Calculated properties

orthorhombic Li2S3Si (Cmc21)
functional: r2SCAN+rVV10
remark: without LO-TO splitting
top optical phonon: 595 cm⁻¹

cubic scandium molybdenum oxide (Sc2Mo3O12) (Ia-3d)
functional: DFT (r2SCAN)
remark: without LO-TO splitting
top optical phonon: 981 cm⁻¹

cubic gold selenide (Au2Se) (Pn-3m)
functional: DFT (r2SCAN)
remark: without LO-TO splitting
top optical phonon: 271 cm⁻¹

monoclinic AsF6Sb (Pm)
functional: DFT (r2SCAN)
remark: without LO-TO splitting
top optical phonon: 663 cm⁻¹

trigonal Br2H12MgSr6 (P-3)
functional: DFT (r2SCAN)
remark: without LO-TO splitting
top optical phonon: 1116 cm⁻¹

rhombohedral F6NaSb (R-3)
functional: r2SCAN+rVV10
remark: without LO-TO splitting
top optical phonon: 652 cm⁻¹

Li3LuF6 (C2/m)
functional: r2SCAN+rVV10
remark: without LO-TO splitting
top optical phonon: 516 cm⁻¹

triclinic C4CaN4S4Zn (P-1)
functional: DFT (r2SCAN)
remark: without LO-TO splitting
top optical phonon: 2174 cm⁻¹

Na2O (Fm-3m)
functional: DFT (r2SCAN)
remark: without LO-TO splitting
top optical phonon: 298 cm⁻¹

tetragonal cesium zinc tantalum telluride (CsZnTaTe4) (I-4)
functional: DFT (r2SCAN)
remark: without LO-TO splitting
top optical phonon: 229 cm⁻¹

monoclinic lutetium gallium zirconium fluoride (Lu3GaZr2F20) (C2/c)
functional: DFT (r2SCAN)
remark: without LO-TO splitting
top optical phonon: 666 cm⁻¹

monoclinic C3N6Y2 (C2/m)
functional: DFT (r2SCAN)
remark: without LO-TO splitting
top optical phonon: 2087 cm⁻¹

orthorhombic barium palladium hafnium sulfide (BaPdHfS3) (Cmcm)
functional: DFT (r2SCAN)
remark: without LO-TO splitting
top optical phonon: 326 cm⁻¹

trigonal BrCl2CsGe (P31)
functional: r2SCAN+rVV10
remark: without LO-TO splitting
top optical phonon: 281 cm⁻¹

triclinic vanadium molybdenum oxide (V4MoO13) (P1)
functional: DFT (r2SCAN)
remark: without LO-TO splitting
top optical phonon: 1040 cm⁻¹

PbFCl-type BrCaF
functional: r2SCAN+rVV10
remark: without LO-TO splitting
top optical phonon: 355 cm⁻¹

cubic rubidium potassium scandium chloride (Rb2KScCl6) (Fm-3m)
functional: r2SCAN+rVV10
remark: without LO-TO splitting
top optical phonon: 321 cm⁻¹

orthorhombic Bi3Cl4LaO4 (Amm2)
functional: hybrid DFT (HSE06)
remark: without LO-TO splitting
top optical phonon: 507 cm⁻¹

orthorhombic CKNSe (Pbcm)
functional: r2SCAN+rVV10
remark: without LO-TO splitting
top optical phonon: 2074 cm⁻¹
measured: CKNSe (P21/c): highest zone-centre phonon 2074 cm⁻¹ (powder, Raman)

monoclinic I3Sb (C2/m)
functional: r2SCAN+rVV10
remark: without LO-TO splitting
top optical phonon: 184 cm⁻¹
measured: I3Sb (R-3): highest zone-centre phonon 177 cm⁻¹ (powder, Au mode, dispersed in Nujol, infrared absorption)

orthorhombic KO13P4Ta (P212121)
functional: DFT (r2SCAN)
remark: without LO-TO splitting
top optical phonon: 1349 cm⁻¹

hexagonal C3CdHfN6 (P-6c2)
functional: DFT (r2SCAN)
remark: without LO-TO splitting
top optical phonon: 2274 cm⁻¹

trigonal B2Na3O6Sc (P-3)
functional: DFT (r2SCAN)
remark: without LO-TO splitting
top optical phonon: 1233 cm⁻¹

tetragonal radium lead fluoride (RaPb2F6) (I4/mmm)
functional: r2SCAN+rVV10
remark: without LO-TO splitting
top optical phonon: 333 cm⁻¹